Computed values

Task: estimate the HSE result for Ti3RuZn2 (I4/mmm) (I4/mmm order with 67% unlike pairs).
Answer: calculated band gap 0.00 eV

Q: What does HSE give for monoclinic Gd2Mn2O7 (C2/m, No. 12)?
A: The calculated band gap is 0.00 eV.

Task: estimate the r²SCAN result for NiAs-type NiS (-2.25% biaxial strain in the (0001) plane).
Answer: calculated band gap 0.00 eV
Measurements on unstrained NiS (hexagonal NiAs-type, low-temperature phase, P63/mmc) find a band gap of 0.15 eV (single crystal, optical reflectivity).

Task: estimate the MN12-SX result for monoclinic Te4As3PSe2 (Cm, No. 8) (on the lattice of Te4As3PS2).
Answer: calculated band gap 0.73 eV

Q: What does r²SCAN give for tetragonal AuGaSnSe4 (I-4, No. 82)?
A: The calculated band gap is 0.74 eV.

Task: estimate the r²SCAN result for tetragonal NpNi2Ge2 (P4/mmm, No. 123) (+0.5% uniaxial strain along [001]).
Answer: calculated band gap 0.00 eV

Q: What does HSE give for trigonal Pt2Cu7 (P-31m, No. 162)?
A: The calculated band gap is 0.00 eV.

Q: What does HSE give for trigonal InGaAs2 (P3m1, No. 156) (+0.8% biaxial strain in the (10-10) plane)?
A: The calculated band gap is 0.39 eV.
As measured, unstrained Ga0.5In0.5As (alloy, F-43m) has a band gap of 0.81 eV.

Task: estimate the M06-SX result for tetragonal WO3 (P-421m, No. 113) (-0.8% uniaxial strain along [001]).
Answer: calculated band gap 3.07 eV
Experiment gives unstrained WO3 (P21/c) a band gap of 2.7 eV (indirect).

Q: What does HSE give for SnCd7Se4Te4 (Pm) (on the lattice of SnGe7Se4Te4)?
A: The calculated band gap is 0.00 eV.

Q: What does HSEsol give for D022 VAl3 (I4/mmm) (+2% biaxial strain in the (110) plane)?
A: The calculated band gap is 0.00 eV.

Task: estimate the HSEsol result for triclinic C8H6N2O2Te4 (P-1, No. 2) (+3% biaxial strain in the (010) plane, other dimensions held).
Answer: calculated band gap 0.30 eV

Task: estimate the DFT-LDA result for tetragonal La2Cu3Al4Ge (P-4m2, No. 115).
Answer: calculated band gap 0.00 eV

Task: estimate the TASK result for cubic Cd4STe3 (P-43m, No. 215) (on the lattice of Hg4STe3).
Answer: calculated band gap 1.79 eV

Q: What does HSE06+D3(BJ) give for C4H6N10 (P21/c)?
A: The calculated band gap is 2.37 eV.

Task: estimate the vdW-DF3-opt2 result for Al2NP (R3m) (at 8 GPa).
Answer: calculated band gap 0.00 eV

Task: estimate the optPBE-vdW result for InGa3Sb2As2 (R3m) (at 8 GPa).
Answer: calculated band gap 0.00 eV

Q: What does GFN1-xTB (tight binding) give for orthorhombic HfZr2TiS8 (C222, No. 21) (remark: doubtful: it relaxed to a cell whose proportions differ from the given one's by over 8%)?
A: The calculated band gap is 0.58 eV.

Q: What does HSE give for rhombohedral MnNiTe (R3m, No. 160)?
A: The calculated band gap is 0.70 eV.

Q: What does HSE give for monoclinic CrRu2Pt6 (C2/m, No. 12) (on the lattice of CrRu2Rh6)?
A: The calculated band gap is 0.00 eV.

Task: estimate the HSE result for rhombohedral PbZrO3 (R-3c, No. 167) (+3% shear strain between [1-100] and [0001]).
Answer: calculated band gap 3.49 eV

Task: estimate the MS2 result for tetragonal RbKP6 (I422, No. 97).
Answer: calculated band gap 1.57 eV

Q: What does r²SCAN give for La4Ni8CuAgSb6 (I-42m)?
A: The calculated band gap is 0.00 eV.

Task: estimate the WC result for fcc Co (-3% uniaxial strain along [001]).
Answer: calculated band gap 0.00 eV
Experimentally, unstrained Co (A1, Fm-3m) has a band gap of 0 eV (metallic, no gap).